Calculated properties

crystal	symmetry	case	functional	volume [Å^3/atom]	observed
ordered CsSrP$_{0.5}$As$_{0.5}$	#99	-	DFT (PBEsol)	38.7	-
Ba$_3$Zn$_2$Sn$_4$	#12	biaxial ε$_∥$ = +1%, (001) plane	SevenNet-l3i5 (machine-learned potential)	34.0	-
BiSbTe$_3$	#12	-	SG4	31.5	-
Ta$_3$Nb$_2$Rh	#123	-	DFT (r2SCAN)	17.3	-
C$_{10}$H$_{10}$Cl$_2$HgN$_6$O$_2$	#2	at 1.5 gigapascals	r2SCAN+rVV10+SOC	9.9	C10H10Cl2HgN6O2 (P-1) at ambient pressure: volume = 11.54 Å³/atom (298 K, diffraction)
Hf3ZrBi2As2	P3m1	-	optB88-vdW	23.1	-
IrCu$_4$Ag	#156	-	DFT (r2SCAN)	13.1	-
Zr$_3$Co$_2$Ga$_3$	#189	-	DFT (r2SCAN)	16.6	-
Zr4Te5S	C2/m	-	PET-MAD-S 1.6 (machine-learned potential)	27.0	-
MnPd$_2$Al$_4$	#166	ferromagnetic order	DFT (PBEsol)	14.8	-
NpBr3	P63/m	+0.8% biaxial strain in the (0001) plane	DFT (PBEsol)	28.8	unstrained NpBr3 (P63/m): volume = 29.73 Å³/atom (diffraction)
InB$_3$AsSb$_3$	#38	-	DFT (PBEsol)	20.5	-